| Crystal | Space group | Case | experiment | Method | Remark | Result |
|---|---|---|---|---|---|---|
| trigonal Ge5Si | P3m1 | +0.75% (11-20) biaxial strain | - | PBEsol | - | strain energy 1.294 meV per atom; mean in-plane stress (negative in compression) 1.237 GPa |
| Hg3AsSe4I | - | ultrathin sheet, ε_biax = +1% in plane | - | SevenNet-l3i5 (machine-learned potential) | - | strain energy 0.781 meV per atom; average in-plane stress (tensile positive) 0.211 N/m |
| CrTe2 | - | ultrathin sheet | - | HSE06 | not the ground state | highest spin magnetic moment among all atomic sites 3.151 μ_B |
| MoAg | Pm-3m | - | - | LDA | - | DOS within ~0.2 eV of EF 1.297 states/eV per atom; energy relative to the Cmmm phase 450.1 meV per atom |
| BiSbTe3 | - | ultrathin sheet | - | HSE06@PBE | - | theoretical minimum direct band gap 1.399 eV |
| orthorhombic Ni2GeSi | Pmm2 | under uniaxial strain of -1.5% in the [100] direction | - | PBEsol | - | lattice constant a 3.026 Å; b-axis lattice constant 3.337 Å; unit cell dimension c 14.28 Å; density ρ 7.533 g/cm^3; average nearest-neighbor distance ⟨dNN⟩ 2.329 Å; smallest first-neighbour distance of germanium 2.377 Å |
| LiPd2FeO4 | C2/m | +1% biaxial strain in the (010) plane | - | PBE | - | lattice constant a 12.16 Å; b-axis lattice constant 2.799 Å; unit cell dimension c 5.106 Å; density ρ 6.532 g/cm^3; average nearest-neighbor distance ⟨dNN⟩ 1.915 Å; smallest first-neighbour distance of oxygen 1.858 Å |
| rhombohedral Pb2CGe | R3m | - | - | PET-OMAD-S (machine-learned potential) | - | lowest q = 0 optical phonon frequency ν_opt (minus sign if imaginary) 37.80 cm^-1 |
| orthorhombic Sr2SBr2 | Ibam | - | - | PBE | - | effective mass of electrons 0.38 m_0 |
| 2H-Ge | - | under 1.5 GPa | Ge (Fd-3m) at ambient pressure: volume = 22.63 Å³/atom (diffraction) | LDA | - | average volume per atom 21.9 Å³ per atom |
| orthorhombic tridymite (SiO2) | C2221 | under uniaxial strain of +3% in the [010] direction | SiO2 (amorphous): electron mass = 0.5 m_e (film, tunnelling effective mass, thermally grown thin oxide, Fowler-Nordheim tunnelling) | revPBE+D3(BJ) | - | effective mass of electrons 0.86 m_0 |
| rhombohedral Cu2AgCo2 | R-3m | - | - | EAM (force field) | - | lowest q = 0 optical phonon frequency ν_opt (minus sign if imaginary) 44.64 cm^-1 |
| trigonal Al2YScO6 | P-3m1 | - | - | PBEsol | - | density ρ 4.286 g/cm^3; average nearest-neighbor distance ⟨dNN⟩ 1.921 Å; lattice constant a 3.330 Å; unit cell dimension c 11.45 Å; mean distance between the scandium site and the 6 closest atoms 2.145 Å |
| PbSiSb2 | P3m1 | - | - | PBE | doubtful: it includes the strain energy of another functional's geometry | E_f 0.31 eV atom⁻¹ |
| rhombohedral GaInZn3O6 | R3m | - | - | PBEsol | - | hole effective mass (harmonic mean over directions) 0.907 m_0 |
| monoclinic MnCdSeTe | Cm | under uniaxial strain of +1.5% in the [100] direction | - | PBEsol | - | average volume per atom 28.7 Å³ per atom |
| rhombohedral AlInS3 | R3c | -2% (0001) biaxial strain | - | PBEsol | - | theoretical energy band gap 1.73 eV |
| GaAlN2 | Cm | - | - | PBEsol | - | hole effective mass (harmonic mean over directions) 0.655 m_0 |
| Ni2NCl | P-4m2 | - | - | PBEsol | - | DOS within ~0.2 eV of EF 0.545 states/eV per atom; ⟨vF⟩ 1.457 10⁵ m/s; G_VRH 26.92 GPa; Hill-averaged Young's modulus 74.60 GPa; stiffness matrix element C11 177.4 GPa; stiffness matrix element C12 22.73 GPa |
| Sn2Mo2S7Se | P3m1 | +1.5% uniaxial strain along [11-20], other dimensions held | - | PBE+D3(BJ) | - | DOS within ~0.4 eV of EF 0.190 states/eV per atom; strain energy 2.090 meV per atom; uniaxial stress (+ tensile, − compressive) 2.313 GPa |
| InGaNSb | P3m1 | - | - | PBEsol | - | density ρ 6.210 g/cm^3; average nearest-neighbor distance ⟨dNN⟩ 2.183 Å; lattice constant a 3.876 Å; unit cell dimension c 6.582 Å; mean distance between the nitrogen site and the 4 closest atoms 2.207 Å |
| orthorhombic NiPdPtFe | Pmm2 | - | - | PBE | - | magnetic moment per atom 1.12 μB/atom |
| hexagonal MoNbN2 | P-6m2 | - | - | MACE-MPA-0 (machine-learned potential) | - | G_VRH 139.0 GPa; Hill-averaged Young's modulus 366.9 GPa; stiffness matrix element C11 503.8 GPa; stiffness matrix element C12 255.1 GPa; stiffness matrix element C13 249.2 GPa; stiffness matrix element C33 538.9 GPa |
| rhombohedral Sn2SSe | R-3m | same cell size and shape as Pb2SSe | - | PBEsol | - | lowest q = 0 optical phonon frequency ν_opt (minus sign if imaginary) -67.55 cm^-1 |